Simulation summary

With rSCAN, we obtain for IrAu (Pm-3m) a formation energy of 0.67 eV per atom.

Calculations on W2MoC3 (P-6m2) (+1% uniaxial strain along [11-20]) with DFT-PBEsol yield a density of states within about 0.2 eV of the Fermi level of 0.174 states/eV per atom.

With DFT (LDA), we obtain for Rb2CaH2Cl2 (P4/mmm) (remark: without LO-TO splitting) a highest zone-center phonon of 1132 cm⁻¹.

With SCAN, we obtain for CoRu (R-3m) (remark: not the ground state; doubtful) a magnetic moment of 1.05 μB per atom.

Calculations on TlGeN2 (P63/mmc) (at 6 GPa) with DFT-PBEsol yield a volume of 15.0 Å³ per atom.

Calculations on SnGeTiSiO8 (Imm2) with DFT-r2SCAN yield an electron effective mass of 1.63 electron masses.

Calculations on Mg2GeSiN4 (P21) with revTPSS yield a hole mass (harmonic mean over directions) of 1.587 m_e.

With DFT-r2SCAN, we obtain for SrCaTiZrO6 (F-43m) a volume of 12.9 Å³ per atom.

With revTPSS, we obtain for In2PAs (P-4m2) (+2.4% biaxial strain in the (001) plane) a volume of 27.7 Å³ per atom.

With SevenNet-l3i5 (machine-learned potential), we obtain for Ba4SbNbS8 (C2/m) a shear modulus (Hill average) of 17.53 GPa and a Young's modulus (Hill average) of 46.06 GPa.

Calculations on NdAuAl (P63/mmc) with MACE-MPA-0 (machine-learned potential) yield a shear modulus (Hill average) of 33.00 GPa, a Young's modulus (Hill average) of 85.73 GPa, a Poisson's ratio (Hill average) of 0.299, a longitudinal speed of sound in a polycrystal of 3.583 km/s, a transverse speed of sound in a polycrystal of 1.919 km/s and an elastic Debye temperature of 225.2 K.

Calculations on Zn3TlPAs2 (P-6m2) (+0.5% biaxial strain in the (0001) plane) with DFT-r2SCAN yield a strain normal to the (0001) plane of -0.411 %.

With SCAN, we obtain for SnSi2 (Fm-3m) (remark: doubtful: it includes the strain energy of another functional's geometry) a formation energy of 0.91 eV per atom.

With HSEsol, we obtain for Mg2ZrTiS6 (R3) (-1% uniaxial strain along [11-20]) a theoretical band gap of 1.93 eV.

Calculations on Sn (Pm-3m) with DFT-PBE yield a density of states within about 0.2 eV of the Fermi level of 0.598 states/eV per atom, a mean Fermi velocity of 13.26 10⁵ m/s, a shear modulus (Hill average) of 12.67 GPa, a Young's modulus (Hill average) of 34.85 GPa, an elastic constant C11 of 104.8 GPa and an elastic constant C12 of 17.11 GPa. Experiment gives Sn (I41/amd) a Young's modulus of 45 GPa (293 K). Experiment gives Sn (β, I41/amd) a shear modulus of 18.4 GPa (293 K).

Calculations on an isolated sheet of MgZnCl4 with DFT-HSE06 yield an electron affinity of 3.05 eV.

With DFT-PBEsol, we obtain for GaAlO3 (Cm) (-2% uniaxial strain along [001]) a lattice constant a of 12.19 Å, a lattice constant b of 2.982 Å, a lattice constant c of 5.608 Å, a density of 4.841 g/cm³, a mean distance to the nearest neighbour of 1.821 Å and a shortest distance from Ga to its first shell of neighbours of 1.818 Å.

With DFT (LDA), we obtain for SnCdS2 (P4mm) (remark: doubtful) a density of states within about 0.2 eV of the Fermi level of 0.158 states/eV per atom.

Calculations on PbSn (Pm-3m) with DFT-PBEsol yield a volume of 28.2 Å³ per atom.

Calculations on Mg2Pb3Se5 (I4/mmm) (+1.6% uniaxial strain along [100]) with PET-OMat-S (machine-learned potential) yield a volume of 27.0 Å³ per atom.

With DFT-r2SCAN, we obtain for CdZn4SSe4 (Imm2) (+1.2% shear strain between [001] and [100]) a hole mass (harmonic mean over directions) of 0.312 m_e, an energy relative to the unstrained cell of 0.369 meV/atom and a shear stress of 0.440 GPa.

With DFT-PBEsol, we obtain for 21R-SiC (R3m) (-2% uniaxial strain along [1-100]) a volume of 10.2 Å³ per atom. In experiments on unstrained SiC (P3m1), the volume is 10.33 Å³/atom (diffraction).

With DFT-PBEsol, we obtain for an isolated sheet of CuGaSeTe (remark: doubtful) a work function of 4.88 eV.

Calculations on Ga3AlO6 (R32) (R32 order with 38% unlike pairs) with DFT-PBE yield a volume of 9.8 Å³ per atom.

Calculations on PtNiSi2 (Pmn21) (-1.5% uniaxial strain along [010]) with DFT-PBEsol yield a density of states within about 0.2 eV of the Fermi level of 0.277 states/eV per atom, an energy relative to the unstrained cell of 2.099 meV/atom and a uniaxial stress, positive in tension of -3.269 GPa.

Calculations on RuCoTi2Si8 (P2/m) with PET-OMat-S (machine-learned potential) (remark: without LO-TO splitting) yield a highest zone-center phonon of 417 cm⁻¹.

With DFT-PBEsol, we obtain for Ni2PI (P3m1) a density of 6.026 g/cm³, a mean distance to the nearest neighbour of 2.233 Å, a lattice constant a of 3.693 Å, a lattice constant c of 6.423 Å and a mean distance from the I site to its 4 nearest neighbours of 2.541 Å.

With DFT-PBEsol, we obtain for PtPd3Ge2Si2 (Pm) (+2.25% shear strain between [010] and [001]) a theoretical band gap of 0.00 eV.

With PET-OMat-S (machine-learned potential), we obtain for IrCo2NiSi8 (R3m) a shear modulus (Hill average) of 47.97 GPa, a Young's modulus (Hill average) of 129.8 GPa, an elastic constant C11 of 206.5 GPa, an elastic constant C12 of 105.2 GPa, an elastic constant C13 of 119.5 GPa and an elastic constant C33 of 226.3 GPa.

With MACE-MPA-0 (machine-learned potential), we obtain for Co6CuAl (P4/mmm) a volume of 11.3 Å³ per atom.

With PET-OMat-S+D3(BJ) (machine-learned potential), we obtain for K2MgMnF6 (C2/m) a lowest optical phonon at the zone centre (negative if imaginary) of 83.16 cm⁻¹.

Calculations on InGaSe2 (P-6m2) with DFT-r2SCAN (remark: doubtful: it includes the strain energy of another functional's geometry) yield a formation energy of -0.65 eV per atom.